First-principles data

Within r2SCAN, tetragonal Ni2Zr2Ge (P4/mbm) is found to have a volume per atom of 15.9 Å3/atom.
Within r2SCAN, trigonal RbBiSe2O8 (P-3) is found to have a volume per atom of 17.9 Å3/atom.
tetragonal NbNaKOF5 (P4/nmm) was studied in r2SCAN, where its volume per atom equals 16.6 Å3/atom. Experiment gives NbNaKOF5 (Pna21) a volume of 15.75 Å³/atom (153 K, diffraction).
TlBa6Te2I3 (C2/m) was studied in r2SCAN+rVV10, where its volume per atom equals 44.3 Å3/atom.
K2Rh2GeO6 (C2/m) was studied in r2SCAN, where its volume per atom equals 13.2 Å3/atom.
orthorhombic Zn6Hf5Mg (Immm) was studied in r2SCAN, where its volume per atom equals 17.5 Å3/atom.
trigonal GaZnNi4Hf2 (P-3m1) was studied in r2SCAN, where its volume per atom equals 14.1 Å3/atom.
tetragonal Sr6As3O2 (I4/mmm) was studied in r2SCAN+rVV10, where its volume per atom equals 26.7 Å3/atom.
Within r2SCAN, tetragonal GaLa3O (P4/mmm) is found to have a volume per atom of 24.4 Å3/atom.
TiNb5Mo6 (Immm) was studied in r2SCAN, where its volume per atom equals 16.5 Å3/atom.
tetragonal Rh5Mg3Si2 (P4/mbm) was studied in r2SCAN, where its volume per atom equals 14.8 Å3/atom.
monoclinic NpOF3 (C2/m) was studied in r2SCAN+rVV10, where its volume per atom equals 14.8 Å3/atom.